Computed values

Zr2Sn2S5Se3 [P3m1, trigonal] (at 8 GPa) was studied in TASK, where its calculated lowest direct bandgap equals 1.630 eV.
Ba3V2O8 [R-3m] was studied in evGW@r²SCAN, where its calculated lowest direct bandgap equals 7.413 eV. When it is measured, the band gap is 3.8 eV (powder, diffuse reflectance).